orthorhombic Ca2InScSe4 (#65) | r2SCAN+rVV10 | volume: 25.6 Å³ per atom
tetragonal N2O2ThW (#80) | r2SCAN+rVV10 | volume: 13.6 Å³ per atom
rhombohedral BiCuS2 (#166) | r²SCAN | volume: 19.9 Å³ per atom; vs experimental value: BiCuS2 (Pnma): volume = 21.85 Å³/atom (diffraction)
TlBaSe2 (I-42m) | r2SCAN+rVV10 | volume: 29.9 Å³ per atom